First-principles data

compound & symmetry & case & functional & remark & result & observed \\
\hline
Hf$_{2}$SnGeO$_{8}$ & No. 65 & - & rev-vdW-DF2 & - & effective mass of electrons 0.34 m0 & - \\
BaSrAu10 & P6/mmm & -1.6% uniaxial strain along [0001] & DFT-PBEsol & doubtful: the k-mesh, or the interpolation on it, may be too coarse & lattice constant a 5.673 Å; length of lattice vector c 9.027 Å; average nearest-neighbor distance 2.865 Å; shortest Au–neighbor distance in the first coordination shell 2.779 Å; largest Au–ligand distance in the first coordination shell 2.837 Å & - \\
MgZnSe$_{2}$ & No. 156 & - & DFT-PBE & - & reciprocal of the direction-averaged inverse hole effective mass 0.347 m0 & - \\
ScInN$_{2}$ & No. 166 & [1-100] axis strained uniaxially by +3% & HSE06+D3(BJ) & - & calculated electronic band gap 2.9 eV & - \\
PbHfO$_{2}$S & No. 123 & at 3 GPa & DFT (LDA) & - & bulk elastic modulus 155 GPa & - \\
Cs$_{2}$Sn$_{2}$Cl$_{3}$Br$_{3}$ & No. 99 & - & DFT-PBEsol & - & calculated electronic band gap 0.7 eV & CsSnCl1.5Br1.5 (alloy, Pm-3m): band gap 2.26 eV (diffuse reflectance) \\
ScGaN2 & R-3m & - & GW (G₀W₀@PBEsol) & - & calculated electronic band gap 2.6 eV & - \\
ZrTiO4 & P21 & -1.5% uniaxial strain along [010] & DFT (LDA) & doubtful & effective mass of electrons 1.91 m0 & - \\
Ti3NbSi8 & Cm & - & PET-OMat-S (machine-learned potential) & - & enthalpy of formation -0.5 eV/atom & - \\
NbHfO4 & P21/c & - & MACE-MPA-0 (machine-learned potential) & without LO-TO splitting & highest phonon wavenumber at q = 0 (without LO–TO splitting) 626 1/cm & - \\
MoRu & No. 123 & - & DFT-PBE & - & theoretical density 11.04 g/cm^3; average nearest-neighbor distance 2.748 Å; lattice constant a 2.775 Å; length of lattice vector c 3.848 Å; avg. NN distance at the Mo site (14 neighbors) 2.913 Å & - \\
BaSrHfTiO$_{6}$ & No. 216 & biaxial ε$_{∥}$ = -0.8%, (001) plane & PET-MAD-S 1.6 (machine-learned potential) & - & elastic strain energy 1.992 meV per atom; average in-plane stress (σ$_{xx}$ + σ$_{yy}$)/2 (tensile > 0) -3.050 GPa & - \\